Calculated properties

According to GGA-PBE, the (001) CdMg2 surface in #63 (12.6-Å-thick slab) has a calculated band gap of 0.00 eV.
According to HSE06@PBE, the (11-20) ordered In0.5Al0.5P surface in #156 (10.0-Å-thick slab) has a calculated band gap of 2.14 eV. Experiment gives In0.5Al0.5P (alloy, F-43m) a smallest direct gap of 2.69 eV (film, 5 K).
At the PBE0@PBE level, CaCdF4 in #123 shows a calculated band gap of 6.90 eV.
At the GGA-PBEsol level, the (11-20) hexagonal cadmium sulfide surface (8.4-Å-thick slab) shows a calculated band gap of 1.78 eV. Experiment gives bulk CdS (P63mc) a band gap of 2.4 eV (bulk).
According to HSE06@PBE, the (010) ordered Sn0.5Si0.5O2 surface in #65 (9.7-Å-thick slab) has a calculated band gap of 3.06 eV.
According to GGA-PBE, BiGeTe2 in #10 has a calculated band gap of 0.00 eV.
According to PW91, the (11-20) C2PbSi surface in #156 (5.1-Å-thick slab) has a calculated band gap of 0.32 eV.
At the GGA-PBEsol level, a (110)-oriented surface of titanium nitride (TiN) (13.5-Å-thick slab) shows a calculated band gap of 0.00 eV. As measured, bulk TiN (rock-salt (B1), Fm-3m) has a band gap of 0 eV (a metal, no gap).
At the PBE+rVV10L level, β-gallium(II) sulfide in #194 shows a calculated band gap of 1.50 eV. In experiments on it, the band gap is 2.59 eV (beta polytype, hexagonal, 77 K).
At the HSE06@PBE level, GaIn2P3 in #119 shows a calculated band gap of 1.58 eV.
At the r²SCAN level, ZrTaNbN3 in Cm shows a calculated band gap of 0.00 eV.
According to HSE06@PBE, AgB2F8Rb in #38 has a calculated band gap of 5.89 eV.
At the GGA-PBEsol level, the (100) IrNiSi2 surface in #31 (6.9-Å-thick slab) shows a calculated band gap of 0.00 eV.
According to GGA-PBE, the (11-20) surface of RbO3Cl in R3m (12.1 Å film) has a calculated band gap of 5.23 eV.
At the GGA-PBE level, the (010) Al2CoPt2 surface in #44 (5.6-Å-thick slab) shows a calculated band gap of 0.00 eV.
According to HSE06@PBE, ordered ZnGa0.5Al1.5O4 in #166 has a calculated band gap of 5.48 eV.
According to HSE06@PBE, the (11-20) α-lithium aluminate surface in #166 (7.1-Å-thick slab) has a calculated band gap of 4.90 eV.
At the GGA-PBE level, a free-standing 2D crystal of yttrium oxychloride (YOCl) shows a calculated band gap of 5.14 eV.
According to HSE06@PBE, Bi3SbSeTe5 in Pm has a calculated band gap of 0.52 eV.
At the GGA-PBEsol level, Al5LiO8 in #53 shows a calculated band gap of 4.94 eV.
At the HSE06@PBE level, zinc-blende aluminum phosphide shows a calculated band gap of 2.31 eV. As measured, it has a band gap of 2.52 eV (zincblende, 300 K, indirect).
According to GGA-PBE, a (10-10)-oriented surface of gallium nitride (GaN) (11.2-Å-thick slab) has a calculated band gap of 1.48 eV. Experiment gives bulk GaN (hexagonal, P63mc) a band gap of 3.4 eV.
According to GGA-PBEsol, the (100) Lu4OS5 surface in #5 (9.8-Å-thick slab) has a calculated band gap of 2.43 eV.
At the GGA-PBE level, the (010) surface of PtPdMg2 in C2/m (7.5 Å film) shows a calculated band gap of 0.00 eV.